compound & symmetry & system & method & result & experiment \\
\hline
rock-salt CsI & - & -3% (001) biaxial strain & DFT-r2SCAN & lowest zone-center optical phonon frequency (negative if imaginary) 56.16 cm-1 & - \\
orthorhombic LaTaO$_{4}$ & - & - & SevenNet-0 (machine-learned potential) & cell volume per atom 14.1 Å^3/atom & volume = 13.61 Å³/atom (diffraction) \\
Sb$_{3}$GaSe$_{4}$Te$_{2}$ & - & 2D slab & DFT-PBE & lattice constant a 4.123 Å; unit cell dimension b 6.667 Å; average nearest-neighbor distance ⟨d$_{NN}$⟩ 2.679 Å; geometric thickness (center to center of the outermost atoms) 8.094 Å; shortest Ga–neighbor distance in the first coordination shell 2.426 Å; maximum first-shell bond length around gallium 3.718 Å & - \\
ZrRu$_{2}$N$_{3}$ & I4/mmm & - & rSCAN & average DOS within approximately ±0.2 eV of the Fermi level 0.316 states/eV per atom; electron spin polarization in an energy window around E$_{F}$ -48.99 %; maximum local spin moment 0.623 μB & - \\